formula & space group & case & measured & functional & remark & result \\
\hline
digallium pentatelluride & I4/m & under biaxial strain of -1.2% in the (001) plane & Ga2Te5 (I4/m): smallest direct gap 1.36 eV (film, optical absorption corrected for scattering) & DFT-HSE06 & - & computed E$_g$^dir 1.606 eV \\
CaBi2S3O & Cm & - & - & DFT-r2SCAN & without LO-TO splitting & highest optical phonon frequency at Γ 401 cm-1 \\
KLiCu$_2$Br$_4$ & I222 & - & - & DFT-r2SCAN & doubtful: two programs disagree under PBEsol & c lattice constant 8.381 angstrom \\
CuC$_2$NH$_2$Br & P$\bar{1}$ & under biaxial strain of -1.2% in the (010) plane & unstrained CuC2NH2Br (P-1): volume 13.89 Å³/atom (120 K, diffraction) & HSE06+D3(BJ) & - & average volume per atom 13 Å^3/atom \\
FrGaO2 & I-42d & -3.6% biaxial strain in the (001) plane & - & DFT-PBEsol & - & average volume per atom 18 Å^3/atom \\
Ge$_4$S$_2$SeTe & Cm & - & - & DFT-r2SCAN & doubtful: it relaxed to a cell whose proportions differ from the given one's by over 8% & G$_H$ 18.99 GPa; polycrystalline Young's modulus (Hill) 47.01 GPa; Poisson's ratio ν$_H$ in the Hill approximation 0.237; speed of sound (longitudinal, polycrystalline) 3.362 km s⁻¹; aggregate shear-wave velocity V$_S$ 1.973 km s⁻¹ \\
KNaTl$_2$O$_2$ & Cm & - & - & r2SCAN+D3(BJ)-ATM & - & hole effective mass m$_h$* harmonically averaged over directions 1.450 m_e \\
BeZn$_4$S$_5$ & I$\bar{4}$m2 & under biaxial strain of +1.2% in the (001) plane & - & PET-OMAD-S+D3(BJ) (machine-learned potential) & - & minimum optical phonon frequency ω$_{min}$ at the Γ point (imaginary modes negative) 71.25 cm-1 \\
CaBr$_3$ & P$\bar{1}$ & keeping the SrBr$_3$ lattice & - & GW (G₀W₀@r2SCAN) & - & computed electronic band gap 3.9 eV \\
RbLiWO4 & I-4 & -3.6% uniaxial strain along [001] & - & DFT (LDA) & - & energy difference ΔE with respect to the unstrained lattice 2.953 meV atom⁻¹; applied uniaxial stress (σ > 0 for tension) -1.533 GPa \\
TiSnTe4 & P3m1 & +1.5% biaxial strain in the (0001) plane & - & r2SCAN+rVV10 & - & unit-cell edge length a 4.032 angstrom; c lattice constant 13.12 angstrom; density 6.083 g/cc; average nearest-neighbor distance 2.870 angstrom; minimum first-shell coordination distance d$_{min}$ of Te 2.813 angstrom; longest Te–neighbour distance in the first coordination sphere 2.930 angstrom \\
Ba$_3$GeS$_4$O & R3m & - & - & WC & doubtful: it includes the strain energy of another functional's geometry & formation energy referenced to the P$\bar{4}$3m phases of Ba$_3$GeO$_5$ and Ba$_3$GeS$_5$ -9.038 meV atom⁻¹ \\